Simulation summary

Q: What does DFT-HSE06 give for rhombohedral SrRhF6(11-20) surface [No. 166] (3.6 Å thin film)?
A: The ionisation energy is 8.93 eV.

Q: What does DFT-HSE06 give for a (100) film of Pd4Au4Bi (thickness t ≈ 9 Å (ordered-cell indices))?
A: The work function φ is 4.58 eV.

In experiments on LaNbO4 (C2/c), the optical gap is 4.35 eV (from a fit that allows for excitons, at an unstated temperature, by diffuse reflectance, on a powder).
Task: estimate the DFT-HSE06 result for LaNbO4 [P2/c].
Answer: theoretical widest band gap in the vicinity of the Fermi level 4.913 eV and theoretical gap between the highest occupied and lowest unoccupied levels 4.913 eV

Q: What does DFT-r2SCAN give for tetragonal Ru2CoNiAl4(100) surface [No. 139] (4.2 Å thin film)?
A: The mean density of states in a window of roughly ±0.2 eV centred on E_F is 0.979 states/eV per atom.

Task: estimate the PET-MAD-S 1.6 (machine-learned potential) result for tetragonal BaAu3Ge [No. 129].
Answer: elastic stiffness constant C44 32.37 GPa, Poisson's ratio (Voigt–Reuss–Hill average) 0.331, longitudinal wave velocity of the polycrystalline aggregate 2.988 km s⁻¹, transverse sound velocity v_t of the polycrystalline aggregate 1.502 km s⁻¹ and Debye temperature from elastic constants 174.8 K

Task: estimate the DFT-PBEsol result for Cu at the Ru position in tetragonal Ru2NiB2 [No. 127] (sublattice concentration 1/16).
Answer: ΔE_sub 0.79 eV

Task: estimate the SOGGA result for L12 Pd3Cu(311) surface (11.5 Å thin film) (remark: doubtful: it includes the strain energy of another functional's geometry).
Answer: surface energy 2.09 J/m^2

Task: estimate the vdW-DF3-opt2 result for a neutral Nb monovacancy in tetragonal Ta2NbSb [No. 131] (32-atom simulation cell).
Answer: mean density of states in a window of roughly ±0.4 eV centred on E_F 0.640 states/eV per atom

Task: estimate the LDA (VWN) result for a sheet of 1T-tantalum(IV) telluride [No. 164] (2 monolayers).
Answer: mean density of states in a window of roughly ±0.2 eV centred on E_F 0.619 states/eV per atom

Task: estimate the PET-OMAD-S (machine-learned potential) result for BaCa4Te5 [C2/m].
Answer: incompressibility 35 GPa

Task: estimate the r²SCAN+SOC result for orthorhombic Hf4RhPd(010) surface [No. 65] (10.5 Å thin film) (remark: doubtful: it includes the strain energy of another functional's geometry).
Answer: surface energy 2.60 J/m^2

Q: What does SevenNet-l3i5 (machine-learned potential) give for rhombohedral LuLaO2 [No. 166] (remark: without LO-TO splitting)?
A: The highest phonon wavenumber at q = 0 (without LO–TO splitting) is 498 cm-1.